Computed values

PBE run on InAlO3 in Cm finished: static dielectric constant ε_0 = 16.3
PBE+D3(BJ) run on LuScO2I2 in P4mm, on the lattice of LuScO2Br2 finished: static dielectric constant ε_0 = 14.3
r²SCAN run on spinel Y2CdS4 in Fd-3m, no. 227, +3% biaxial strain in the (001) plane, other dimensions held finished: static dielectric constant ε_0 = 14.5
PBEsol run on YInN2 in R-3m, no. 166 finished: static dielectric constant ε_0 = 36.4
r2SCAN+D3(BJ) run on orthorhombic tridymite (SiO2) in C222_1, no. 20 finished: static dielectric constant ε_0 = 3.9; vs lab value: SiO2 (amorphous, vitreous silica): static permittivity 4
PBEsol run on rock-salt SrSe in Fm-3m, no. 225, +1.2% uniaxial strain along [001] finished: static dielectric constant ε_0 = 11.7; vs lab value: unstrained SrSe (Fm-3m): static permittivity 8.5
PBE run on GaAlP2 in P3m1, no. 156 finished: static dielectric constant ε_0 = 11.6
PBEsol run on YScIn2N4 in R-3m, no. 166, -1.5% uniaxial strain along [11-20] finished: static dielectric constant ε_0 = 43.2
PBEsol run on Cs2GeCl6 in Fm-3m, no. 225, -2.25% biaxial strain in the (001) plane finished: static dielectric constant ε_0 = 5.7
PBE run on GaAl2P3 in P3m1, no. 156 finished: static dielectric constant ε_0 = 11.2
LDA run on LuInN2 in P3m1, no. 156, on the lattice of ScInN2 finished: static dielectric constant ε_0 = 10.7
PBEsol run on InPO4 in P3_121, no. 152 finished: static dielectric constant ε_0 = 9.7
PBEsol run on ScInAlN3 in P3m1, no. 156, +0.5% biaxial strain in the (0001) plane finished: static dielectric constant ε_0 = 35.0
PBE run on SnC in P63mc (remark: doubtful) finished: static dielectric constant ε_0 = 14.5
PBEsol run on zinc-blende ScN finished: static dielectric constant ε_0 = 13.2; vs lab value: ScN (Fm-3m): static permittivity 29.5 (film, spectroscopic ellipsometry)
PBEsol run on Cs2SeBr6 in Fm-3m, no. 225, +1% biaxial strain in the (001) plane finished: static dielectric constant ε_0 = 8.2